DFT results

We ran HSE06@PBE on a (010) slab of monoclinic SiGe [Cm, no. 8] (7.9 Å thick hydrogen-passivated film) and found that its calculated VBM–CBM gap is 1.82 eV. In experiments on Si0.5Ge0.5 (alloy, amorphous), the optical gap is 1.43 eV (film, hydrogenated a-Si,Ge:H, about 50 at.% Ge, magnetron sputtered, Tauc plot).
When monoclinic In2Te4S [C2/m, no. 12] is calculated with r2SCAN+D4, the calculated VBM–CBM gap is 0.91 eV.
When a (100)-oriented slab of strontium tellurate (SrTeO4) (~8 Å thick, outermost O replaced by S) is calculated with HISS, the calculated VBM–CBM gap is 0.44 eV.
We ran HSE06 on the (110) surface of La3IrPt [C2/m] (8.2 Å film) and found that its calculated VBM–CBM gap is 0.00 eV.
When a nanosheet of trigonal SrPbZn2O2S2 [P3m1, no. 156] (1-layer) is calculated with HSE06, the calculated VBM–CBM gap is 1.59 eV.
We ran WC on monoclinic Ba2Sr2HfSnS8 [Pm, no. 6] and found that its calculated VBM–CBM gap is 2.43 eV.
We ran sX-LDA on a (100) slab of monoclinic CsAg3Se2 [C2/m, no. 12] (film thickness 15.2 Å) and found that its calculated VBM–CBM gap is 0.79 eV.
We ran r2SCAN on the (110) surface of Ta3Mo2 [I4/mmm] (6.8 Å film) and found that its calculated VBM–CBM gap is 0.00 eV.
We ran HSE06 on a (11-20) slab of hexagonal Ti4GaSn [P-6m2, no. 187] (film thickness 9.2 Å) and found that its calculated VBM–CBM gap is 0.00 eV.
When monoclinic IrAsTe [P21/c, no. 14] is calculated with LDA (remark: doubtful: the gap is so narrow that the bands may be crossed or inverted), the calculated VBM–CBM gap is 0.02 eV.
We ran r2SCAN on Fe5GaAl4 [P4/mmm] (remark: doubtful: it relaxed to a cell whose proportions differ from the given one's by over 8%) and found that its calculated VBM–CBM gap is 0.00 eV.
When a (10-10) slab of hexagonal Ni3Sn [P63/mmc, no. 194] (film thickness 4.5 Å) is calculated with PBEsol, the calculated VBM–CBM gap is 0.00 eV. In experiments on bulk Ni3Sn (P63/mmc), the band gap is 0 eV (metallic, no gap).
When the (11-20) surface of HgSbAs [R3m] (5.8 Å film) is calculated with HSE06 (remark: doubtful), the calculated VBM–CBM gap is 0.41 eV.
We ran r2SCAN on a (110) slab of tetragonal Hf4PdCu [P4/mmm, no. 123] (film thickness 6.7 Å) and found that its calculated VBM–CBM gap is 0.00 eV.
We ran PBEsol on a (100)-oriented slab of YAl3O6 (film thickness ~10 Å, plane indexed on the ordered lattice, Lu replacing the outermost Al atoms) and found that its calculated VBM–CBM gap is 0.74 eV.
We ran HSE06 on a (010) slab of orthorhombic Sc6Ir5Pt [Cmmm, no. 65] (film thickness 19.9 Å) and found that its calculated VBM–CBM gap is 0.00 eV.
We ran HSE06 on a (101)-oriented slab of Mg4GaSn (≈11-Å-thick layer, film plane {111} in the underlying cubic frame) and found that its calculated VBM–CBM gap is 0.00 eV.
We ran HISS+SOC on the (10-10) surface of TaAgS2 [P63/mmc] (11.4 Å film) and found that its calculated VBM–CBM gap is 0.00 eV.
We ran HISS on orthorhombic Y2AgSe [Cmcm, no. 63] and found that its calculated VBM–CBM gap is 0.00 eV.
When a (010) slab of orthorhombic Al5PAsSb3 [Imm2, no. 44] (film thickness 8.4 Å) is calculated with PBEsol, the calculated VBM–CBM gap is 0.54 eV.
When rhombohedral barium bismuthate [R-3, no. 148] is calculated with N12-SX, the calculated VBM–CBM gap is 1.01 eV.
When monoclinic GaAl4P4As [Cm, no. 8] is calculated with HSEsol, the calculated VBM–CBM gap is 2.08 eV.
When the (10-10) surface of MgIr2Sn2 [P-3m1] (11.6 Å film) is calculated with HSE06, the calculated VBM–CBM gap is 0.00 eV.
We ran LDA on a (110) slab of cubic NbMnCoGa [F-43m, no. 216] (film thickness 8.3 Å) and found that its calculated VBM–CBM gap is 0.00 eV.